First-principles data

Q: What does LAK give for niobium mononitride in Fm-3m, no. 225?
A: The density of states within about 0.2 eV of the Fermi level is 0.459 states/eV per atom.

Task: estimate the GGA-PBEsol result for Li<sub>4</sub>CaN<sub>2</sub> in I4<sub>1</sub>/amd, no. 141.
Answer: computed band gap 1.4 eV

Task: estimate the MACE-MPA-0+D3(BJ) (machine-learned potential) result for wurtzite gallium antimonide in P6<sub>3</sub>mc, no. 186.
Answer: lowest optical phonon at the zone centre (negative if imaginary) 44.95 cm⁻¹

Task: estimate the PET-OMat-S (machine-learned potential) result for TiMoC in P3m1, no. 156 (biaxially strained by -2.4% in the (10-10) plane).
Answer: volume 12 Å³/atom

Q: What does GGA-PBE give for NdCoB<sub>2</sub> in Pmn2<sub>1</sub>, no. 31?
A: The magnetic moment is 0.9 μB/atom.

In the lab, unstrained GaS (phase not stated) shows a band gap of 2.53 eV (single crystal, 298 K, indirect).
Q: What does HSE06@PBE give for gallium(II) sulfide in P6<sub>3</sub>mc, no. 186 (in the unit cell of GaSe)?
A: The computed band gap is 1.6 eV.

Q: What does rVV10 give for GaB3N2P2 in Pmm2 (at 2 GPa)?
A: The hole mass (harmonic mean over directions) is 0.387 m_e.

Q: What does GGA-PBE give for Al<sub>3</sub>As<sub>2</sub>PO<sub>12</sub> in C2, no. 5 (uniaxially strained by -1.6% along [001]) (remark: doubtful)?
A: The hole mass (harmonic mean over directions) is 8.960 m_e.

Task: estimate the GGA-PBE result for ScAg<sub>2</sub>Cd in Fm-3m, no. 225.
Answer: density 7.952 g/cm³, mean distance to the nearest neighbour 2.936 Å, lattice constant a 6.780 Å and mean distance from the Cd site to its 8 nearest neighbours 2.936 Å

Task: estimate the PET-OMAD-S (machine-learned potential) result for SnSi<sub>5</sub> in P3m1, no. 156 (biaxially strained by -2.4% in the (0001) plane).
Answer: energy relative to the unstrained cell 12.55 meV/atom and mean in-plane stress, positive in tension -3.880 GPa

Task: estimate the GGA-PBEsol result for Ba<sub>2</sub>ZrSnO<sub>6</sub> in P4/mmm, no. 123 (uniaxially strained by +1% along [110]).
Answer: mean transverse strain -0.225 %

Experimentally, TaN (P-6m2) has a volume of 10.78 Å³/atom (diffraction).
Q: What does PET-MAD-S 1.6 (machine-learned potential) give for WC-type tantalum mononitride?
A: The volume is 11 Å³/atom.